Cd$_{2}$Mg$_{5}$S$_{4}$Se$_{3}$ (space group R3m)
functional: mBJ
conduction-band effective mass: 0.39 m0

bismuth sodium titanate (space group C2/m)
functional: LAK
remark: doubtful: it includes the strain energy of another functional's geometry
enthalpy of formation: -2.65 eV atom⁻¹

tetragonal cesium superoxide (space group I4/mmm)
functional: WC
remark: doubtful: the average over energy may be far from the value at the Fermi level itself, and can even change the other way
N(E) within ~0.2 eV of E$_{F}$: 2.274 states/eV per atom

Fe$_{3}$Cu$_{4}$ (space group R3), +1.5% biaxial strain in the (10-10) plane
functional: DFT (r2SCAN)
magnetization M: 1.21 μ_B/atom

W$_{2}$Pt$_{3}$ (space group I4/mmm)
functional: PBEsol+SOC
remark: doubtful: it includes the strain energy of another functional's geometry
enthalpy of formation: -0.24 eV atom⁻¹

BeCu$_{2}$GeS$_{4}$ (space group Ama2)
functional: TM
harmonic average of the effective mass of holes over crystal directions: 0.536 m0

vanadium monosulfide (space group Pnma), -0.8% uniaxial strain along [100]
functional: DFT (r2SCAN)
lattice parameter a: 5.801 Å
lattice parameter b: 3.220 Å
c: 5.780 Å
calculated density: 5.106 g/cc
average nearest-neighbor distance ⟨d$_{NN}$⟩: 2.319 Å
smallest first-neighbour distance of vanadium: 2.319 Å
expt.: VS (Pnma): a = 5.854, b = 3.31, c = 5.825 Å (diffraction, on the paper's own axes); unstrained VS (phase not stated): density = 4.89 g/cm³ (specific gravity)

inverse Heusler Ti$_{2}$FeGa, +1.2% uniaxial strain along [111]
functional: TM
volume: 13.7 Å³ per atom

SrFeBi$_{2}$O$_{6}$ (space group R3)
functional: PBEsol+DMFT
maximum PM-phase persistent d-shell moment: 4.699 Bohr magnetons
largest instantaneous d-electron local moment: 4.729 Bohr magnetons

ordered Hg$_{0.2}$Mg$_{0.8}$S (space group I$\bar{4}$)
functional: DSH
theoretical E$_{gap}$: 4.13 eV

hcp Rh (space group P63/mmc)
functional: PET-OMat-S (machine-learned potential)
structural energy difference ΔE relative to the fcc phase: 39.91 meV per atom

Ge$_{2}$H$_{2}$Cl$_{4}$ (space group P2$_{1}$/c)
functional: DFT (LDA)
theoretical lowest direct band-gap energy E$_{dir}$: 3.533 eV

Ag2HgSiS3Se (space group Cm)
functional: BEEF-vdW
volume: 24.5 Å³ per atom

wurtz-kesterite Ag$_{2}$FeSiS$_{4}$, spins up-up-down-down
functional: DFT (r2SCAN)
magnetization M: 0.00 μ_B/atom

Mn$_{5}$Ni (space group P$\bar{6}$2m)
functional: DFT (PBEsol)
C33: 567.2 GPa
C44: 134.0 GPa
Poisson's ratio (Voigt–Reuss–Hill average): 0.310
longitudinal wave velocity of the polycrystalline aggregate: 7.304 km s⁻¹
aggregate shear-wave velocity V$_{S}$: 3.834 km s⁻¹
Debye temperature from elastic wave velocities: 587.4 K

Co$_{6}$Ga$_{5}$Ge (space group Cmmm), no spin
functional: OFR2
theoretical E$_{gap}$: 0.00 eV

HfC12 (space group Fm-3m)
functional: DFT (r2SCAN)
enthalpy of formation: 2.26 eV atom⁻¹

CaCu$_{2}$HfS$_{4}$ (space group I222), at 3 GPa
functional: WC
volume: 18.7 Å³ per atom

Ge$_{2}$PN$_{3}$ (space group P2$_{1}$)
functional: DFT (PBEsol)
threshold energy for strong absorption (10 per micrometer): 1.669 eV
reflectance R at λ = 589 nm: 37.06 %
real refractive index (589 nm): 3.889
imaginary part of the refractive index at 589 nm: 0.901
real refractive index (193 nm): 2.081
imaginary part of the refractive index at 193 nm: 1.921

TaTe2 (space group Pa-3)
functional: r2SCAN+rVV10
N(E) within ~0.4 eV of E$_{F}$: 1.144 states/eV per atom
energy difference ΔE with respect to the P63/mmc phase: 398.4 meV per atom

MgHgZn$_{2}$TeSe$_{3}$ (space group Cm), -1.5% biaxial strain in the (001) plane
functional: hybrid DFT (HSE06)
lattice parameter a: 8.271 Å
lattice parameter b: 8.327 Å
c: 7.415 Å
calculated density: 5.640 g/cc
average nearest-neighbor distance ⟨d$_{NN}$⟩: 2.532 Å
smallest first-neighbour distance of magnesium: 2.561 Å

rhombohedral selenium (space group R$\bar{3}$), at 1.5 GPa
functional: HSE06+D3
theoretical lowest direct band-gap energy E$_{dir}$: 2.276 eV
expt.: Se (P3221) at ambient pressure: smallest direct gap = 1.95 eV (at an unstated temperature)

ScNi$_{5}$ (space group P6/mmm), +2.25% shear strain between [1-100] and [11-20]
functional: DFT (LDA)
N(E) within ~0.2 eV of E$_{F}$: 0.998 states/eV per atom
spin polarisation of the electronic states near the Fermi level: -23.96 %
maximum site-projected spin moment: 0.347 Bohr magnetons

Zn$_{2}$InSn$_{2}$ (space group I4/mmm)
functional: DFT (LDA)
lowest zone-center optical phonon frequency (negative if imaginary): 56.15 cm^-1

RbTlZn$_{2}$P$_{2}$ (space group P$\bar{3}$m1)
functional: DFT (PBEsol)
volume: 24.1 Å³ per atom

C$_{8}$H$_{18}$N$_{2}$O$_{4}$ (space group C2/m), at 3 GPa
functional: r2SCAN+D3(BJ)
remark: without LO-TO splitting
top zone-centre optical mode: 3174 cm^-1

In2Ga2Al3P7 (space group R3m)
functional: WC
volume: 21.9 Å³ per atom

Bi$_{6}$S$_{2}$Te$_{7}$ (space group C2/m)
functional: MACE-MPA-0+D3(BJ) (machine-learned potential)
volume: 32.2 Å³ per atom

scheelite strontium tungstate, +3% uniaxial strain along [110], other dimensions held
functional: AK13
remark: doubtful
harmonic average of the effective mass of holes over crystal directions: 3.379 m0

NpPd5Al2 (space group I4/mmm)
functional: DFT (PBEsol)
remark: not the ground state
volume: 15.6 Å³ per atom

In (space group I4/mmm), +3% uniaxial strain along [001]
functional: DFT (PBEsol)
volume: 25.9 Å³ per atom
expt.: unstrained In (I4/mmm): volume = 25.49 Å³/atom (diffraction)

lithium barium orthosilicate (space group I$\bar{4}$2m), +2% biaxial strain in the (100) plane, other dimensions held
functional: PET-OMat-S (machine-learned potential)
strain-induced change in total energy: 5.200 meV per atom
average in-plane stress (tensile positive): 3.072 GPa